DFT results

When tetragonal ordered Al0.5In0.5N in P4/mmm is calculated with PBEsol, the V/N is 10.7 Å3/atom.
We ran PBEsol on Ag2Cu3 in R-3m and found that its V/N is 13.7 Å3/atom.
We ran r2SCAN on tetragonal MgScHfFe in P4mm and found that its V/N is 19.3 Å3/atom.
When tetragonal Mg2NbPd3 in P4/mmm is calculated with PET-OMat-S (machine-learned potential), the V/N is 16.2 Å3/atom.
When orthorhombic HfSn2SiO8 in Immm is calculated with r2SCAN, the V/N is 11.1 Å3/atom.
We ran r²SCAN+D3(BJ) on monoclinic ScSb3Se4TeS in Pm and found that its V/N is 27.3 Å3/atom.
When monoclinic Ti3MoC4 in C2/m is calculated with r2SCAN, the V/N is 10.1 Å3/atom.
When monoclinic InTaO4 in C2 is calculated with MACE-MPA-0 (machine-learned potential), the V/N is 12.5 Å3/atom. Experiment gives InTaO4 (P2/c) a volume of 11.98 Å³/atom (diffraction).
When monoclinic ordered CdS0.25Se0.75 in C2/m is calculated with PET-OMat-S (machine-learned potential), the V/N is 23.0 Å3/atom.
When rhombohedral ordered Sn0.25Ge0.75 in R-3 is calculated with PBEsol, the V/N is 23.3 Å3/atom.
We ran r2SCAN on GdYNb2O8 in I-4m2 and found that its V/N is 14.8 Å3/atom.
We ran PBEsol on monoclinic BaMgAu2Cd in C2 and found that its V/N is 24.7 Å3/atom.
We ran PBEsol on orthorhombic Sr3Pd2Cd2 in Immm (remark: doubtful: it relaxed to a cell whose proportions differ from the given one's by over 8%) and found that its V/N is 28.0 Å3/atom.
When tetragonal ordered CuS0.5Te0.5 in I-42d is calculated with r2SCAN, the V/N is 20.7 Å3/atom.
When hexagonal Y3Rh2Zn3 in P-62m is calculated with r2SCAN, the V/N is 20.4 Å3/atom.
When orthorhombic ZrAg2Si2 in Fmmm is calculated with PET-OMAD-S (machine-learned potential), the V/N is 16.6 Å3/atom.
When hexagonal Hf3Zr3CoIn2 in P-62m is calculated with PBEsol, the V/N is 20.4 Å3/atom.
We ran MACE-MPA-0 (machine-learned potential) on rhombohedral Ag3AsS3 in R3c and found that its V/N is 22.4 Å3/atom. Experiment gives it a volume of 21.03 Å³/atom (300 K, diffraction).
When orthorhombic Ti3Pt2NiGe3 in Imm2 is calculated with r²SCAN+rVV10, the V/N is 16.5 Å3/atom.
We ran PBEsol on cubic Zn3CuS4 in P-43m and found that its V/N is 18.6 Å3/atom.
We ran PBEsol on tetragonal NaAg2AsO4 in I-42m and found that its V/N is 14.9 Å3/atom.
We ran SevenNet-0 (machine-learned potential) on cubic NaReF6 in Fm-3m and found that its V/N is 19.3 Å3/atom.
When orthorhombic InGa2N2As in Imm2 is calculated with PBEsol, the V/N is 15.9 Å3/atom.
We ran PET-OMAD-S (machine-learned potential) on tetragonal MgLaCuGa2 in I-4m2 and found that its V/N is 19.8 Å3/atom.